DFT results

With HSE06, we obtain for YAlCO in R-3m, no. 166 (uniaxial strain ε = -0.8% along [11-20]) a theoretical min. direct gap of 1.950 eV. With B1WC, we obtain for SiGe3N4O2 in P1, no. 1 (ε_biax = +4.5% in the (001) plane) a theoretical min. direct gap of 4.125 eV. Calculations on Ga3In3P2Sb4 in Cm, no. 8 (ε_biax = -3% in the (001) plane) with PBE0 yield a theoretical min. direct gap of 0.836 eV. With GW (G₀W₀@r2SCAN), we obtain for SnTeS4 in P-1, no. 2 (ε_biax = +1% in the (100) plane) a theoretical min. direct gap of 1.568 eV. Calculations on Rb2NbO3F in I4mm, no. 107 with LAK yield a theoretical min. direct gap of 3.023 eV. With HSE06, we obtain for SrAg2GeS3Se in P2_1, no. 4 a theoretical min. direct gap of 1.341 eV. With rev-vdW-DF2, we obtain for TeO2 in P42/mbc (remark: doubtful: two programs disagree under rev-vdW-DF2) a theoretical min. direct gap of 3.273 eV. Measurements on TeO2 (alpha-TeO2 (paratellurite), P41212) find a smallest direct gap of 3.79 eV (powder, diffuse reflectance spectroscopy). Calculations on ZrTi3Pt4In2Sb2 in C2, no. 5 (in the ZrTi3Ni4In2Sb2 lattice) with r2SCAN0 yield a theoretical min. direct gap of 2.297 eV.